Simulation summary

Q: What does PET-OMat-S (machine-learned potential) give for C11b tungsten disilicide (remark: without LO-TO splitting)?
A: The highest Γ-point phonon frequency is 434 cm⁻¹.
Experimentally, WSi2 (I4/mmm) has a highest zone-centre phonon of 450 cm⁻¹ (film, Raman scattering).

Q: What does GGA-PBEsol give for Bi2TaSbO8 [Cm]?
A: The volume per atom is 13.6 Å3/atom.

Task: estimate the GGA-PBE result for NiFe [Pm-3m, No. 221].
Answer: formation energy from the elements 0.08 eV/atom

Q: What does DFT-LDA give for Ti3MoSi8 [C222]?
A: The volume per atom is 13.4 Å3/atom.

Q: What does HSE06@PBE give for Li2TaSbO6 [R3]?
A: The calculated bandgap energy is 4.97 eV.

Task: estimate the GGA-PBE result for NbZn2 [Fd-3m, No. 227].
Answer: isotropic aggregate V_P 5.592 km/s, polycrystalline transverse sound velocity 3.234 km/s and Debye temperature from elastic wave velocities 432.6 K

Q: What does SevenNet-l3i5 (machine-learned potential) give for BaHfZn2 [P4/mmm, No. 123] (uniaxial [110] strain of +2%, laterally clamped) (remark: doubtful: it relaxed to a cell whose proportions differ from the given one's by over 8%)?
A: The strain-induced change in total energy is 2.773 meV atom⁻¹ and the uniaxial stress (+ tensile, − compressive) is 1.761 GPa.

Task: estimate the MACE-MPA-0 (machine-learned potential) result for Sr2LaNbO6 [Amm2, No. 38].
Answer: volume per atom 18.4 Å3/atom